{"formula": "CuAg2VS3Se", "sg": "Cm", "xc": "PET-OMAD-S (machine-learned potential)", "remark": "without LO-TO splitting", "ω_max(Γ) [cm^-1]": 407}
{"formula": "Al4CuIrBa2", "sg": "Amm2, #38", "case": "(100) plane strained biaxially by +2.4%", "xc": "MS-PBEl", "near-Fermi-level density of states (DOS, window half-width ≈ 0.2 eV) [states/eV per atom]": 0.549}
{"formula": "ZnHgAs2P2", "sg": "C2", "case": "C2 order with 83% unlike pairs", "xc": "HSE06", "remark": "doubtful: it includes the strain energy of another functional's geometry", "formation enthalpy [eV/atom]": -0.04}
{"formula": "C6H6N2O5", "sg": "P2_1/c, #14", "xc": "rVV10", "remark": "doubtful", "effective mass of electrons [m₀]": 7.85}
{"formula": "SnAu3Ag", "sg": "C2/c, #15", "xc": "LDA", "near-Fermi-level density of states (DOS, window half-width ≈ 0.2 eV) [states/eV per atom]": 0.287}
{"formula": "Cu2ZnGeSe4", "sg": "I-4, #82", "xc": "SCAN", "average volume per atom [Å^3/atom]": 21.6, "experiment": "Cu2ZnGeSe4 (I-42m): volume = 21.73 Å³/atom (diffraction)"}
{"formula": "Ni2Si3Ge", "sg": "Pn-3m, #224", "xc": "MACE-MPA-0 (machine-learned potential)", "Hill shear modulus [GPa]": 42.89, "Young's modulus (Voigt–Reuss–Hill average) [GPa]": 116.8, "C11 [GPa]": 199.4, "C12 [GPa]": 112.1, "C44 [GPa]": 42.41, "Poisson's ratio (Hill)": 0.362}
{"formula": "Zn2Mg2Se3Te", "sg": "P3m1, #156", "case": "keeping the Cd2Zn2Se3Te lattice", "xc": "PBEsol", "avg. NN distance r_NN [Å]": 2.549, "Mg-site bond length averaged over the 4 nearest neighbours [Å]": 2.635}
{"formula": "C5H12N2S", "sg": "P2_1/c, #14", "case": "under 0.5 GPa", "xc": "r²SCAN+D4", "remark": "doubtful", "effective mass of electrons [m₀]": 3.15}
{"formula": "Mg7Zn", "sg": "P-6m2", "case": "+0.5% uniaxial strain along [1-100]", "xc": "PBEsol", "calculated bandgap energy [eV]": 0.00}
{"formula": "PdPtIrSi3", "sg": "P4mm, #99", "case": "under 20 GPa", "xc": "rev-vdW-DF2", "calculated bandgap energy [eV]": 0.00}
{"formula": "rubidium lead trichloride (RbPbCl3)", "sg": "R-3, #148", "xc": "HSE06", "calculated minimum direct band gap [eV]": 4.742, "harmonic mean of the directional hole effective masses [m₀]": 3.683}
{"formula": "Nb5Ga6", "sg": "Cmmm", "xc": "PBEsol", "formation enthalpy [eV/atom]": -0.27}
{"formula": "AgLiK2Br2Cl2", "sg": "Pmm2, #25", "xc": "LDA", "calculated minimum direct band gap [eV]": 2.779}
{"formula": "AlFeRu2", "sg": "Fm-3m, #225", "case": "+1.6% (110) biaxial strain, out-of-plane dimension fixed", "xc": "PBEsol", "remark": "not the ground state", "local orbital moment on the most magnetic species [μB]": 0.079, "total energy per atom referenced to zero strain [meV per atom]": 10.86, "average of the two in-plane principal stresses (tension taken as positive) [GPa]": 8.330}
{"formula": "titanium disulfide (TiS2)", "sg": "P6_3/mmc, #194", "xc": "HSE06+D3(BJ)", "remark": "doubtful", "calculated bandgap energy [eV]": 0.50, "experiment": "TiS2 (C6 (CdI2 type), P-3m1): optical gap = 0.7 eV (298 K, near-stoichiometric, slightly Ti-rich)"}
{"formula": "ScInS2", "sg": "P63/mmc", "case": "+1% biaxial strain in the (10-10) plane, other dimensions held", "xc": "HSE06", "calculated minimum direct band gap [eV]": 2.188, "harmonic mean of the directional hole effective masses [m₀]": 0.302, "total energy per atom referenced to zero strain [meV per atom]": 1.783, "average of the two in-plane principal stresses (tension taken as positive) [GPa]": 1.234}
{"formula": "GaAuSTe", "sg": "R3m, #160", "xc": "r²SCAN+D3(BJ)", "remark": "doubtful", "Au-site bond length averaged over the 4 nearest neighbours [Å]": 2.453}
{"formula": "Co7Ti", "sg": "P-6m2, #187", "case": "(0001) plane strained biaxially by -1.5%", "xc": "PBEsol", "average volume per atom [Å^3/atom]": 10.5}
{"formula": "Pt3Mn", "sg": "P4/mmm, #123", "case": "(001) plane strained biaxially by +2.4%", "xc": "AM05", "near-Fermi-level density of states (DOS, window half-width ≈ 0.4 eV) [states/eV per atom]": 0.907, "max. atomic spin moment m_s [μB]": 3.389, "experiment": "unstrained Pt3Mn (Cu3Au type, Pm-3m): ordered moment = 3.64 μB (for Mn, ordered state)"}
{"formula": "Pt4Pd5", "sg": "C2/m, #12", "case": "keeping the Pd5Au4 lattice", "xc": "r2SCAN", "avg. NN distance r_NN [Å]": 2.810, "Pt-site bond length averaged over the 12 nearest neighbours [Å]": 2.834}
{"formula": "IrFe5", "sg": "P4/mmm, #123", "xc": "SCAN", "near-Fermi-level density of states (DOS, window half-width ≈ 0.2 eV) [states/eV per atom]": 0.662, "electron spin polarization in an energy window around E_F [%]": 12.38, "max. atomic spin moment m_s [μB]": 2.918}
{"formula": "cubic silver tantalate", "xc": "mBJ+SOC", "remark": "doubtful", "effective mass of electrons [m₀]": 0.59}
{"formula": "NiLaMg2", "sg": "Cmcm, #63", "xc": "PET-OMat-S (machine-learned potential)", "formation enthalpy [eV/atom]": -0.25}
{"formula": "Sn3MgO4", "sg": "I4mm, #107", "xc": "rev-vdW-DF2", "average volume per atom [Å^3/atom]": 17.6}
{"formula": "Cs2SH2Br4", "sg": "I4/mmm, #139", "xc": "HSE06", "formation enthalpy [eV/atom]": -0.54}
{"formula": "GeSeTe", "sg": "Immm, #71", "case": "under 4.5 GPa", "xc": "SOGGA", "near-Fermi-level density of states (DOS, window half-width ≈ 0.2 eV) [states/eV per atom]": 0.280}
{"formula": "AuAgCl6", "sg": "P312", "case": "+1.5% biaxial strain in the (0001) plane", "xc": "r2SCAN", "calculated minimum direct band gap [eV]": 0.337}
{"formula": "VNb5Sn2", "sg": "P-4m2", "xc": "r2SCAN", "remark": "doubtful: the cells may differ in a second way, such as a distortion that only some of them made, so their differences needn't come from the stated change", "avg. NN distance r_NN [Å]": 2.679, "shortest Sn nearest-neighbour distance [Å]": 2.918, "longest center-to-vertex distance in the Sn coordination polyhedron [Å]": 2.951}
{"formula": "CaBaGeS4", "sg": "P2_1/m, #11", "case": "[100] axis strained uniaxially by -2%", "xc": "r2SCAN", "lattice parameter a [Å]": 6.520, "lattice constant b [Å]": 6.783, "c-axis lattice parameter [Å]": 8.456, "volumetric mass density [g/cm3]": 3.530, "avg. NN distance r_NN [Å]": 2.413, "shortest Ca nearest-neighbour distance [Å]": 2.827}
{"formula": "CsMnCl3", "sg": "Pm-3m", "case": "+3% biaxial strain in the (001) plane", "xc": "PBE0", "calculated bandgap energy [eV]": 6.03}
{"formula": "Fe3Cr", "sg": "P6_3/mmc, #194", "xc": "v2-sregTM", "remark": "doubtful", "near-Fermi-level density of states (DOS, window half-width ≈ 0.2 eV) [states/eV per atom]": 0.958, "electron spin polarization in an energy window around E_F [%]": -29.67, "max. atomic spin moment m_s [μB]": 1.092}